DFT results

crystal  space group  system  method  cell volume per atom [Å3/atom]  experimental value
Ge2Si  Imm2  -  DFT-PBEsol  23  -
TaVH  Cm  (001)-plane biaxial strain: +0.5%  DFT-PBEsol  11  -
cubic PbZrO3  Pm-3m  optimized from Pm-3m input geometry  r2SCAN+rVV10  14  PbZrO3 (Pbam): volume = 14.25 Å³/atom (300 K, diffraction)
CrF2  P2_1/c  (100)-plane biaxial strain: +2.4%  CHGNet 0.3.0+D3(BJ) (machine-learned potential)  13  unstrained CrF2 (P21/c): volume = 12.96 Å³/atom (diffraction)
Sc4CN3  Pm-3m  -  DFT-PBEsol  11  -
AgCuPdSn  Pm  (100)-plane biaxial strain: -1.2%  DFT-PBEsol  16  -
LaYGeI2  R3m  (0001)-plane biaxial strain: +1%  DFT (LDA)  33  -
Ga5AlP5As  Cm  (001)-plane biaxial strain: -0.5%  DFT (LDA)  20  -
GeSb2S4  R3m  uniaxially strained by +4.5% along [11-20]  rev-vdW-DF2  24  -
ordered Na0.5Li0.5TaS3  Cmmm  -  DFT-PBEsol  20  -
ordered Hf0.25Ti0.75Si  Pmmm  (010)-plane biaxial strain: -1%  PET-MAD-S 1.6 (machine-learned potential)  15  -
NiCu2Zn  P4/mmm  -  DFT-PBE  12  volume = 12.01 Å³/atom (diffraction)